Calculated properties

We ran Tersoff (force field) on 3C-SiC in F-43m, no. 216 (at 3 GPa) and found that its V/N is 10.2 Å³ per atom. Measurements on SiC (F-43m) at ambient pressure find a volume of 10.35 Å³/atom (diffraction).
When B2 IrAl is calculated with r2SCAN (remark: doubtful), the mean density of states in a window of roughly ±0.2 eV centred on EF is 0.239 states/eV per atom.
We ran PET-OMAD-S (machine-learned potential) on PdTe2 in P-3m1, no. 164 (remark: without LO-TO splitting) and found that its ω_max(Γ) is 180 cm⁻¹.
We ran HSE06@PBE on wurtzite BeO in P6_3mc, no. 186 (at 3 GPa) and found that its theoretical electronic band gap is 9.66 eV. Experimentally, BeO (wurtzite, P63mc) at ambient pressure has a band gap of 10.59 eV.
When c-BAs (at 16 GPa) is calculated with PBE, the theoretical minimum direct band gap is 3.374 eV. As measured, BAs (F-43m) at ambient pressure has a smallest direct gap of 4.12 eV (298 K, ellipsometry).
We ran PW91 on InP and found that its me* is 0.05 m0. As measured, it has an electron mass of 0.077 m_e (conductivity).
We ran PBEsol on TiMo2 in I4/mmm, no. 139 and found that its V/N is 15.3 Å³ per atom.
We ran r2SCAN on Cs2AgSbCl6 double perovskite (+1.2% biaxial strain in the (111) plane) and found that its theoretical minimum direct band gap is 2.654 eV.
We ran r2SCAN on AuCuSn2 in P-3m1, no. 164 and found that its formation enthalpy is -0.08 eV atom⁻¹.
When cubic K3Sb in Fm-3m, no. 225 is calculated with PBEsol, the theoretical minimum direct band gap is 0.890 eV. Measurements on it find a band gap of 1.4 eV (cubic, p-type).
We ran r2SCAN on α-LaC2 (-1.2% biaxial strain in the (001) plane) and found that its V/N is 16.8 Å³ per atom. Experiment gives unstrained LaC2 (I4/mmm) a volume of 16.95 Å³/atom (diffraction).
We ran GLLB-SC on AlH3 in R-3c, no. 167 (at 20 GPa) and found that its me* is 0.36 m0.